Computed values

formula & symmetry & method & remark & result & experiment \\
\hline
Mn$_5$B$_2$ & C2/c & r2SCAN meta-GGA & doubtful & mass per unit volume 6.585 g/cm^3; average nearest-neighbor distance ⟨d$_{NN}$⟩ 2.120 angstrom; unit-cell parameter a 11.63 angstrom; lattice constant b 4.774 angstrom; unit-cell parameter c 5.433 angstrom; conventional unit cell angle β 97.80 ° & - \\
ReTe$_2$ & Pa-3 & rev-vdW-DF2 & - & mass per unit volume 10.49 g/cm^3; average nearest-neighbor distance ⟨d$_{NN}$⟩ 2.694 angstrom; unit-cell parameter a 6.537 angstrom; minimum distance from Re to any other atom 2.694 angstrom & ReTe2 (orthorhombic, Pbca): density 9.712 g/cm³ (X-ray density) \\
BaLuTe2Br & P4/mmm & HSE06 hybrid DFT & - & mass per unit volume 5.806 g/cm^3; average nearest-neighbor distance ⟨d$_{NN}$⟩ 3.044 angstrom; unit-cell parameter a 5.875 angstrom; unit-cell parameter c 5.365 angstrom; average Br-site bond length (2 nearest neighbors) 2.683 angstrom & - \\
TaRe$_3$Se$_6$Te$_2$ & P-6m2 & rev-vdW-DF2 & - & mass per unit volume 9.133 g/cm^3; average nearest-neighbor distance ⟨d$_{NN}$⟩ 2.594 angstrom; unit-cell parameter a 3.471 angstrom; unit-cell parameter c 25.59 angstrom; average Re-site bond length (6 nearest neighbors) 2.535 angstrom & - \\
In$_2$AlPN$_4$ & Pm & r2SCAN meta-GGA & - & mass per unit volume 5.142 g/cm^3; average nearest-neighbor distance ⟨d$_{NN}$⟩ 1.820 angstrom; unit-cell parameter a 5.028 angstrom; lattice constant b 3.059 angstrom; unit-cell parameter c 7.562 angstrom; conventional unit cell angle β 107.4 ° & - \\
MoTe$_2$F & R-3m & GGA-PBEsol & - & mass per unit volume 6.914 g/cm^3; average nearest-neighbor distance ⟨d$_{NN}$⟩ 2.443 angstrom; unit-cell parameter a 3.509 angstrom; unit-cell parameter c 25.01 angstrom; average Mo-site bond length (6 nearest neighbors) 2.723 angstrom & - \\
MgCu2-type YNi$_2$ & - & r2SCAN meta-GGA & - & mass per unit volume 7.573 g/cm^3; average nearest-neighbor distance ⟨d$_{NN}$⟩ 2.664 angstrom; unit-cell parameter a 7.126 angstrom; average Y-site bond length (16 nearest neighbors) 2.987 angstrom & a = 7.17 Å (diffraction) \\
Cd$_3$AlGa$_2$Bi$_3$Te$_3$ & Cc & r2SCAN meta-GGA & - & mass per unit volume 6.224 g/cm^3; average nearest-neighbor distance ⟨d$_{NN}$⟩ 2.739 angstrom; unit-cell parameter a 15.28 angstrom; lattice constant b 13.67 angstrom; unit-cell parameter c 7.852 angstrom; conventional unit cell angle β 100.0 ° & - \\
TaV$_2$ & Cmmm & r2SCAN meta-GGA & - & mass per unit volume 10.44 g/cm^3; average nearest-neighbor distance ⟨d$_{NN}$⟩ 2.622 angstrom; unit-cell parameter a 4.400 angstrom; lattice constant b 13.12 angstrom; unit-cell parameter c 3.115 angstrom; average V-site bond length (8 nearest neighbors) 2.677 angstrom & - \\
Cu$_2$Bi$_2$TiO$_4$SeS & Cmcm & r2SCAN meta-GGA & - & mass per unit volume 7.854 g/cm^3; average nearest-neighbor distance ⟨d$_{NN}$⟩ 2.197 angstrom; unit-cell parameter a 5.269 angstrom; lattice constant b 23.42 angstrom; unit-cell parameter c 5.264 angstrom; average Ti-site bond length (8 nearest neighbors) 2.237 angstrom & - \\
AuNiSn$_4$ & I-4m2 & r2SCAN meta-GGA & - & mass per unit volume 8.953 g/cm^3; average nearest-neighbor distance ⟨d$_{NN}$⟩ 2.662 angstrom; unit-cell parameter a 5.533 angstrom; unit-cell parameter c 8.852 angstrom; average Ni-site bond length (6 nearest neighbors) 2.738 angstrom & - \\
Ta$_5$Au & C2/m & r2SCAN meta-GGA & - & mass per unit volume 17.08 g/cm^3; average nearest-neighbor distance ⟨d$_{NN}$⟩ 2.838 angstrom; unit-cell parameter a 10.26 angstrom; lattice constant b 3.468 angstrom; unit-cell parameter c 6.352 angstrom; conventional unit cell angle β 108.6 ° & - \\
Sr3V2O8 & C2/m & HSE06 hybrid DFT & - & mass per unit volume 4.437 g/cm^3; average nearest-neighbor distance ⟨d$_{NN}$⟩ 1.878 angstrom; unit-cell parameter a 9.774 angstrom; lattice constant b 5.642 angstrom; unit-cell parameter c 7.439 angstrom; conventional unit cell angle β 116.0 ° & - \\
MnAlBSnO$_6$ & R3 & GGA-PBEsol & - & mass per unit volume 4.951 g/cm^3; average nearest-neighbor distance ⟨d$_{NN}$⟩ 1.679 angstrom; unit-cell parameter a 4.926 angstrom; unit-cell parameter c 14.72 angstrom; average Mn-site bond length (6 nearest neighbors) 2.167 angstrom & - \\
Ta$_2$Co$_3$Ag$_2$ & R3m & r2SCAN meta-GGA & - & mass per unit volume 11.78 g/cm^3; average nearest-neighbor distance ⟨d$_{NN}$⟩ 2.690 angstrom; unit-cell parameter a 2.809 angstrom; unit-cell parameter c 46.69 angstrom; average Ta-site bond length (12 nearest neighbors) 2.779 angstrom & - \\
Fe$_3$Co$_3$Ni$_2$ & Fmmm & GGA-PBEsol & - & mass per unit volume 8.952 g/cm^3; average nearest-neighbor distance ⟨d$_{NN}$⟩ 2.466 angstrom; unit-cell parameter a 6.928 angstrom; lattice constant b 7.018 angstrom; unit-cell parameter c 7.045 angstrom; average Ni-site bond length (12 nearest neighbors) 2.474 angstrom & - \\